compound	space group	method	theoretical band-gap energy [eV]	measured
BeAl2TeSe3	P1	HSE	2.68	-
Ba4Bi2O	I4mm	HSE	1.07	-
NaSnAs	P63mc	HSE06 with spin-orbit coupling	0.57	band gap = 0.65 eV (powder, diffuse reflectance)
ScIn(BO3)2	R-3	evGW0	7.11	-